{"formula": "ZnAu₂GeS₄", "sg": "No. 121", "xc": "DFT (PBEsol)", "length of lattice vector a [Å]": 5.375, "lattice constant c [Å]": 11.58, "theoretical density [g/cm³]": 6.554, "mean NN distance [Å]": 2.333, "smallest first-neighbour distance of sulfur [Å]": 2.275, "largest S–ligand distance in the first coordination shell [Å]": 2.470}
{"formula": "24R-ZnS", "case": "+3% biaxial strain in the (11-20) plane", "observed": "unstrained ZnS (P63mc): volume 19.81 Å³/atom (diffraction)", "xc": "PET-OMat-S (machine-learned potential)", "cell volume per atom [Å³ per atom]": 21.0}